DFT results

SrMgAg5, (100) film, thickness ~7 Å, Cu replacing the outermost Ag atoms
functional: BLYP
remark: doubtful
density of states within about 0.2 eV of the Fermi level: 0.435 states/eV per atom

HoB12(001) surface [Fm-3m, No. 225], 7.4 Å thick
functional: DFT (PBEsol)
remark: doubtful
density of states within about 0.2 eV of the Fermi level: 0.530 states/eV per atom
spin polarisation near the Fermi level: -49.34 %

MgPdAuZn [F-43m], (110) surface, 6.6 Å film
functional: DFT-LDA
density of states within about 0.2 eV of the Fermi level: 0.384 states/eV per atom

Nb2IrPd [P4/mmm, No. 123]
functional: DFT (PBEsol)
density of states within about 0.2 eV of the Fermi level: 0.780 states/eV per atom
mean Fermi velocity: 5.190 10⁵ m/s
shear modulus (Hill average): 103.3 GPa
Young's modulus (Hill average): 271.1 GPa
elastic constant C11: 434.6 GPa
elastic constant C12: 114.7 GPa

HfTiGe(001) surface [I4/mmm, No. 139], 7.4 Å thick
functional: DFT (PBEsol)
density of states within about 0.2 eV of the Fermi level: 1.095 states/eV per atom

CrP(100) surface [I41md, No. 109], 10.5 Å thick
functional: DFT (r2SCAN)
density of states within about 0.2 eV of the Fermi level: 0.560 states/eV per atom
spin polarisation near the Fermi level: 1.47 %
largest spin moment on one atom: 3.411 μB

InSnBi(11-20) surface [P3m1, No. 156], 6.8 Å thick
functional: DFT (PBEsol)
remark: doubtful
density of states within about 0.2 eV of the Fermi level: 0.379 states/eV per atom

Ru(110) surface [Fm-3m, No. 225], 12.0 Å thick
functional: DFT (PBEsol)
density of states within about 0.2 eV of the Fermi level: 1.160 states/eV per atom

Y2PdGe2(100) surface [P4/mbm, No. 127], 13.5 Å thick
functional: hybrid DFT (HSE06)
density of states within about 0.2 eV of the Fermi level: 0.453 states/eV per atom

TiRuAgAl [I-4m2], (100) surface, 3.7 Å film
functional: DFT (PBEsol)
remark: doubtful
density of states within about 0.2 eV of the Fermi level: 0.552 states/eV per atom

ScPd2Pb [Fm-3m], (110) surface, 7.0 Å film
functional: r2SCAN+rVV10
density of states within about 0.2 eV of the Fermi level: 0.486 states/eV per atom

Y3Co(100) surface [Pnma, No. 62], 6.9 Å thick
functional: MS1
density of states within about 0.2 eV of the Fermi level: 0.820 states/eV per atom

PdAg8(110) surface [I4/mmm, No. 139], 12.1 Å thick
functional: MVS
density of states within about 0.2 eV of the Fermi level: 0.233 states/eV per atom

V2Pt(001) surface [Fmmm, No. 69], 11.7 Å thick
functional: hybrid DFT (HSE06)
density of states within about 0.2 eV of the Fermi level: 0.933 states/eV per atom

SrRh2Sn2(100) surface [I4/mmm, No. 139], 8.8 Å thick
functional: PBEsol+SOC
density of states within about 0.2 eV of the Fermi level: 0.532 states/eV per atom

Sc2Ni2Si [Immm], (100) surface, 3.9 Å film
functional: SOGGA
density of states within about 0.2 eV of the Fermi level: 0.939 states/eV per atom

ScAuIn(10-10) surface [P63/mmc, No. 194], 8.3 Å thick
functional: DFT (r2SCAN)
density of states within about 0.2 eV of the Fermi level: 0.592 states/eV per atom

TiWN2 [P3m1]
functional: DFT (r2SCAN)
density of states within about 0.2 eV of the Fermi level: 0.608 states/eV per atom

MgAu7Al2(110) surface [I4/mmm, No. 139], 8.5 Å thick
functional: hybrid DFT (HSE06)
density of states within about 0.2 eV of the Fermi level: 0.244 states/eV per atom

MgMnGe [P4/nmm]
functional: DFT-LDA
density of states within about 0.2 eV of the Fermi level: 0.562 states/eV per atom
spin polarisation near the Fermi level: 4.96 %
largest spin moment on one atom: 1.808 μB
observed: ordered moment = 2.9 μB (powder, for Mn, 2 K, neutron diffraction)

ZrAg2In(110) surface [Fm-3m, No. 225], 4.7 Å thick
functional: DFT (PBEsol)
density of states within about 0.2 eV of the Fermi level: 0.825 states/eV per atom

TiPd5Cu2 [I4/mmm], (100) surface, 9.8 Å film
functional: DFT (PBEsol)
density of states within about 0.2 eV of the Fermi level: 0.385 states/eV per atom

VRh3 [P63/mmc], (0001) surface, 12.8 Å film
functional: r2SCAN+rVV10
density of states within about 0.2 eV of the Fermi level: 1.003 states/eV per atom

La2FeCoCGe2 [Cm], (010) surface, 8.0 Å film
functional: DFT-LDA
density of states within about 0.2 eV of the Fermi level: 0.834 states/eV per atom

MgGa2, (0001) film, thickness ~10 Å, Al replacing the outermost Ga atoms
functional: hybrid DFT (HSE06)
remark: doubtful
density of states within about 0.2 eV of the Fermi level: 0.398 states/eV per atom

Y3AgCu2 [P4/mmm, No. 123]
functional: DFT (r2SCAN)
density of states within about 0.2 eV of the Fermi level: 0.555 states/eV per atom

HfZr2N [Cmc21, No. 36]
functional: r2SCAN+SOC
density of states within about 0.2 eV of the Fermi level: 0.586 states/eV per atom

WIr2In(110) surface [P4/mmm, No. 123], 16.1 Å thick
functional: DFT (r2SCAN)
density of states within about 0.2 eV of the Fermi level: 0.481 states/eV per atom

La6AgGa(100) surface [I4/mmm, No. 139], 5.3 Å thick
functional: HSEsol
density of states within about 0.2 eV of the Fermi level: 0.922 states/eV per atom

NbMo4(100) surface [I4/m, No. 87], 10.6 Å thick
functional: DFT (r2SCAN)
density of states within about 0.2 eV of the Fermi level: 0.868 states/eV per atom

La2PdGa(110) surface [P4/mmm, No. 123], 12.9 Å thick
functional: DFT-LDA
density of states within about 0.2 eV of the Fermi level: 0.855 states/eV per atom

Pt4NiCu5, (100) film, thickness ≈ 13 Å, indices referred to the ordered cell, Ag substituted for the outermost Cu
functional: DFT (PBEsol)
density of states within about 0.2 eV of the Fermi level: 0.814 states/eV per atom
spin polarisation near the Fermi level: -24.64 %
largest spin moment on one atom: 0.691 μB